First-principles data

When CuScTe2 (#164) (without spin polarization) is calculated with r2SCAN+rVV10, the formation energy is -0.86 eV per atom.

We ran r²SCAN on LiCuSb (F-43m) and found that its formation energy is -0.35 eV per atom.

When TiSn2O4 (#135) is calculated with r2SCAN+U, the formation energy is -2.24 eV per atom.

Measurements on Y2Ti2O7 (Fd-3m) find a formation enthalpy of -3870 kJ/mol (powder, 298.15 K, oxide melt solution calorimetry). When Y2Ti2O7 (#2) is calculated with r²SCAN, the formation energy is -3.66 eV per atom.

We ran r²SCAN on Be12BC5 (#164) and found that its formation energy is -0.21 eV per atom.

When Cs4RbSnP3 (#14) is calculated with r2SCAN+rVV10, the formation energy is -0.50 eV per atom.

When BaAgTiTaO6 (#216) is calculated with HSE, the formation energy is -2.64 eV per atom.

We ran GGA-PBEsol on TbAu3In2 (#194) and found that its formation energy is -0.55 eV per atom.

When MgInGaTe2Se2 (R3m) is calculated with r2SCAN+rVV10, the formation energy is -0.64 eV per atom.

We ran r²SCAN on Ti2Ni2In (#127) and found that its formation energy is -0.44 eV per atom.

We ran HSE on In2Ge2O7 (Fd-3m) and found that its formation energy is -1.66 eV per atom.

We ran HSEsol on NbFeSb (F-43m) and found that its formation energy is -0.11 eV per atom.

We ran r²SCAN on Ti2InP (#187) and found that its formation energy is -0.71 eV per atom.

When LiHgPS4 (#82) is calculated with r2SCAN+rVV10, the formation energy is -0.57 eV per atom.

We ran r²SCAN on Be2GeSiN4 (#82) and found that its formation energy is -1.06 eV per atom.

We ran r²SCAN on ZnAlGeN3 (C222) and found that its formation energy is -0.73 eV per atom.

We ran r²SCAN on CaGa2N2 (#166) and found that its formation energy is -0.76 eV per atom.

We ran HSE on Rb2ZnSiTe4 (#121) and found that its formation energy is -0.72 eV per atom.

As measured, HgF2 (Fm-3m) has a formation enthalpy of -422.58 kJ/mol (298 K). When HgF2 (P42/mnm) is calculated with r²SCAN, the formation energy is -1.56 eV per atom.

We ran r²SCAN on Lu2O2Te (P-3m1) and found that its formation energy is -3.08 eV per atom.

We ran r²SCAN on Tl2Ta4O11 (#15) and found that its formation energy is -2.73 eV per atom.

When Sn4As3Se (#139) is calculated with r²SCAN, the formation energy is -0.12 eV per atom.

When HgCd3Te4 (#215) is calculated with r2SCAN+rVV10, the formation energy is -0.42 eV per atom.

We ran r²SCAN on Ta2CoNi4 (#12) and found that its formation energy is -0.26 eV per atom.